Computed values

YZnAl4 (Cmcm) / r2SCAN / interband contribution to ε2 at 3 eV: 20 / interband contribution to ε2 at 5 eV: 5.0
Tl2AgU2Se6 (#12) / r2SCAN+rVV10 / mean net atomic charge of Tl from Bader analysis: 0.59 e / mean net atomic charge of Ag from Bader analysis: 0.42 e / mean net atomic charge of U from Bader analysis: 1.97 e / mean net atomic charge of Se from Bader analysis: -0.92 e
KLi2AcI6 (#146) / r2SCAN+rVV10 / mean net atomic charge of K from Bader analysis: 0.84 e / mean net atomic charge of Li from Bader analysis: 0.91 e / mean net atomic charge of Ac from Bader analysis: 2.07 e / mean net atomic charge of I from Bader analysis: -0.79 e
RhNb3(PO4)6 (#146) / HSE06 / calculated smallest direct gap: 3.35 eV / calculated band gap including spin-orbit coupling: 3.23 eV / calculated minimum direct band gap with spin-orbit coupling: 3.23 eV
La6Ni2Au (#71) / r2SCAN / D(EF) with spin-orbit interaction: 0.84 per eV per atom
KAgYBr5 (#15) / r2SCAN+rVV10 shifted to the HSE06 gap / long-wavelength refractive index: 1.83 / high-frequency dielectric constant: 3.35 / n(589 nm): 1.88 / long-wavelength birefringence: 0.029 / birefringence at 589 nm: 0.035 / Abbe value: 26
PtIn3 (Pnma) / r2SCAN / E_f: -0.39 eV atom⁻¹
Ti3PdAl2C (#227) / r2SCAN (remark: metallic, and in good metals electrons carry most of the heat) / ratio of bulk modulus to shear modulus: 1.83 / longitudinal speed of sound: 7.34 km/s / speed of sound (transverse waves): 4.13 km/s / Debye sound velocity vD: 4.59 km/s / T_Debye: 567 K / minimum phonon thermal conductivity: 1.5 W/(m K)
Bi3Ni18AsS16 (I4/mmm) / r2SCAN / cell volume per atom: 14.8 Å³ per atom; vs measured: volume 15.00 Å³/atom (diffraction)
La2PtAg (#11) / r2SCAN / minimum lanthanum–platinum bond distance d_min: 3.06 Å / minimum platinum–silver bond distance d_min: 3.08 Å
RbKCa2Sb2 (#99) / r2SCAN+rVV10 / me* (∥ ab): 0.94 mₑ / c-axis electron effective mass: 0.53 mₑ
VCoIr6 (#123) / r2SCAN / average atomic basin volume of vanadium from Bader analysis: 8.4 Å3 / average atomic basin volume of cobalt from Bader analysis: 9.3 Å3 / average atomic basin volume of iridium from Bader analysis: 15.3 Å3
Cs2UO2Br4 (dicesium uranyl tetrabromide) (#14) / r2SCAN+rVV10 / calculated E_gap: 2.15 eV
Cs2Cu2PdBr6 (#12) / r2SCAN+SOC / valence-band spin splitting: 0.00 meV / k-linear spin-splitting coefficient of the valence band: 0.00 eV Å / conduction-band spin splitting Δc: 0.00 meV / conduction-band spin-splitting coefficient α: 0.00 eV Å
LiBaPmSe3 (#11) / r2SCAN+rVV10 (remark: 4f levels left out) / ΔE_hull: 6 meV atom⁻¹ / calculated density: 5.10 g cm⁻³
K2LiUBr6 (#225) / HSE06 / magnitude of the largest U magnetic moment within atomic spheres: 2.77 μB
K2Ba3Cu2Sb2S10 (#12) / r2SCAN+rVV10 / cell volume per atom: 25.0 Å³ per atom
CaCoIn4 (Pmma) / r2SCAN / average atomic basin volume of calcium from Bader analysis: 15.3 Å3 / average atomic basin volume of cobalt from Bader analysis: 16.6 Å3 / average atomic basin volume of indium from Bader analysis: 25.4 Å3
Ca3AsP2 (#189) / r2SCAN+rVV10 / E_f: -1.28 eV atom⁻¹
Ca4CoNi2C5 (#12) / r2SCAN / number of 3d electrons per cobalt atom in filled states: 7.7 / normalized first moment of the occupied Co 3d projected density of states about the VBM: -2.01 eV / number of 3d electrons per nickel atom in filled states: 8.8 / normalized first moment of the occupied Ni 3d projected density of states about the VBM: -2.06 eV / number of 2p electrons per carbon atom in filled states: 3.5 / normalized first moment of the occupied C 2p projected density of states about the VBM: -4.60 eV
Ti2Pd9Al (#123) / r2SCAN / interband contribution to ε2 at 0.5 eV: 31 / interband contribution to ε2 at 0.75 eV: 21 / interband contribution to ε2 at 1 eV: 30 / interband contribution to ε2 at 1.25 eV: 39 / interband contribution to ε2 at 1.5 eV: 51 / interband contribution to ε2 at 2 eV: 44
MgSi16O32 (#10) / r2SCAN / cell volume per atom: 16.9 Å³ per atom
CuZnAuO4 (#74) / r2SCAN+U / Vzz(Cu): -14.9 ×10²¹ V/m² / η of the EFG at Cu: 0.15 / unsigned quadrupole coupling constant (QCC) of Cu: 79.4 MHz / highest Cu NQR frequency: 39.8 MHz / Vzz(Zn): 1.57 ×10²¹ V/m² / η of the EFG at Zn: 0.42
Ti6CoGa2 (#189) / r2SCAN / D(EF): 1.06 per eV per atom
Sr2CeZrO6 (#14) / r2SCAN / electron DOS mass mde: 49 mₑ / effective density of states for electrons at T = 300 K: 8.6e+21 cm⁻³ / energy separation to the next conduction band: 0.00 eV / mh: 4.9 mₑ / mh* (DOS): 15 mₑ / effective density of states at the valence band edge at 300 K: 1.5e+21 cm⁻³
TaRuAu (#107) / r2SCAN / number of 5d electrons per tantalum atom in filled states: 3.8 / EF-referenced center of mass of the occupied Ta 5d partial DOS: -3.22 eV / number of 4d electrons per ruthenium atom in filled states: 7.4 / EF-referenced center of mass of the occupied Ru 4d partial DOS: -2.59 eV / number of 5d electrons per gold atom in filled states: 9.5 / EF-referenced center of mass of the occupied Au 5d partial DOS: -5.30 eV
schmitterite (uranyl tellurite) / r2SCAN+rVV10 shifted to the HSE06 gap / long-wavelength refractive index: 2.06 / high-frequency dielectric constant: 4.25 / n(589 nm): 2.12 / long-wavelength birefringence: 0.066 / birefringence at 589 nm: 0.089 / Abbe value: 24; vs measured: UTeO5 (schmitterite, Pca21): refractive index 2.05 (at 589 nm, middle principal value)
Ta3VIr4 (P2/m) / r2SCAN (remark: metallic, and in good metals electrons carry most of the heat) / ratio of bulk modulus to shear modulus: 2.38 / longitudinal speed of sound: 4.96 km/s / speed of sound (transverse waves): 2.57 km/s / Debye sound velocity vD: 2.88 km/s / T_Debye: 345 K / minimum phonon thermal conductivity: 0.91 W/(m K)
MnZrTaO6 (#102) / r2SCAN+U shifted to the HSE06 gap / ordinary index no at 589 nm (E ⊥ c): 2.16 / nc(589 nm): 2.37
Li2Cu(AsO4)(CO3) (P21/m) / r2SCAN / mean net atomic charge of Li from Bader analysis: 0.92 e / mean net atomic charge of Cu from Bader analysis: 1.36 e / mean net atomic charge of C from Bader analysis: 2.39 e / mean net atomic charge of As from Bader analysis: 2.82 e / mean net atomic charge of O from Bader analysis: -1.20 e
U2NpPuS4 (#2) / HSE06 / calculated E_gap: 0.00 eV
YMnGaO5 (#55) / r2SCAN+U / Vzz(Ga): 6.24 ×10²¹ V/m² / η of the EFG at Ga: 0.07 / unsigned quadrupole coupling constant (QCC) of Ga: 25.8 MHz / highest Ga NQR frequency: 12.9 MHz